Computed values

crystal & symmetry & system & experimental value & theory & remark & calculated VBM–CBM gap [eV] \\
\hline
monoclinic Au3AlSbBi & No. 11 & - & - & TM & - & 0.00 \\
hexagonal Nb4AlGeC2 & No. 187 & - & - & mBEEF & - & 0.00 \\
scheelite-type CaMoO4 & No. 88 & - & band gap = 4.5 eV (tetragonal scheelite, single crystal, optical absorption) & GLLB-SC & - & 5.75 \\
Ga3B3As4Sb2 & P3m1 & -3.6% biaxial strain in the (0001) plane & - & GAM & - & 0.00 \\
AuAlSe2 & R-3m & - & - & B1WC & - & 1.96 \\
orthorhombic C2Cl4N3P & No. 63 & at 0.5 GPa & - & GW (G0W0@PBEsol) & - & 5.95 \\
Cu2CrSe4 & I-42m & +1% uniaxial strain along [001] & - & optB88-vdW & doubtful: the gap is so narrow that the bands may be crossed or inverted & 0.09 \\
tetragonal NbAgSi2 & No. 129 & - & - & HSE03+SOC & - & 0.00 \\
tetragonal Ge7Si & No. 115 & +1% uniaxial strain along [100] & - & HSE03 & - & 0.60 \\
tetragonal NaBrF & No. 139 & - & - & SCAN & - & 1.27 \\
tetragonal Nb5Mn & No. 123 & +2% uniaxial strain along [100], other dimensions held & - & TPSS & - & 0.00 \\
tetragonal Nb8Mn & No. 139 & - & - & HSE06 hybrid DFT & - & 0.00 \\
orthorhombic MgV2O5 & No. 63 & - & - & PBEsol+DMFT & - & 1.22 \\
Cu5In2Sn2 & P-3m1 & at 0.5 GPa & - & DFT (PBEsol) & - & 0.00 \\
cubic Pd3In & No. 221 & - & - & HSE06 hybrid DFT & - & 0.00 \\
trigonal In3As2Sb & No. 164 & +1.2% uniaxial strain along [0001] & - & HSE06 hybrid DFT & - & 0.00 \\
cubic Cu7Cd & No. 225 & +1.5% uniaxial strain along [001] & - & HSE06 hybrid DFT & - & 0.00 \\
hexagonal Hf3Zr3GeSi2 & No. 189 & +1% biaxial strain in the (11-20) plane & - & DFT (PBEsol) & - & 0.00 \\
In7P3As3Sb & Imm2 & - & - & AK13 & - & 0.72 \\
monoclinic CoTeI & No. 11 & - & - & B3LYP & - & 1.44 \\
tetragonal Ag5FBr4 & No. 139 & - & - & B3LYP & - & 1.74 \\
CaIr2In2 & I4/mmm & started as Fmmm & - & r2SCAN meta-GGA & - & 0.00 \\
Al3Sc2In2N7 & I4/mmm & -1.5% biaxial strain in the (001) plane & - & HSE06 hybrid DFT & - & 1.57 \\
orthorhombic SnBrI & No. 62 & +1.5% biaxial strain in the (001) plane, other dimensions held & - & DD-PBE0 & - & 3.20 \\
Mg2Co2Ga3 & C2/m & +1% biaxial strain in the (001) plane & - & DFT (PBEsol) & - & 0.00 \\
Zr3Ru & Pm-3n & - & - & DFT-LDA & - & 0.00 \\
hexagonal Hf2Zr2Al3 & No. 191 & +2% biaxial strain in the (0001) plane, other dimensions held & - & HSE06 hybrid DFT & - & 0.00 \\
beta-MoB & No. 63 & -0.5% biaxial strain in the (100) plane & unstrained MoB (β, Cmcm): band gap = 0 eV (metallic, no gap) & HSE06 hybrid DFT & - & 0.00 \\
trigonal ZrVI6 & No. 162 & - & - & HSE06+D3(BJ) & - & 1.58 \\
monoclinic LaInZnTeSe2 & No. 6 & - & - & HSE06 hybrid DFT & - & 1.43 \\
orthorhombic CsTlCu2Br4 & No. 23 & - & - & HSE06 hybrid DFT & doubtful: it relaxed to a cell whose proportions differ from the given one's by over 8% & 4.18 \\
tetragonal HfCu6Sb & No. 123 & on the lattice of HfNi6Sb & - & DFT-LDA & - & 0.00 \\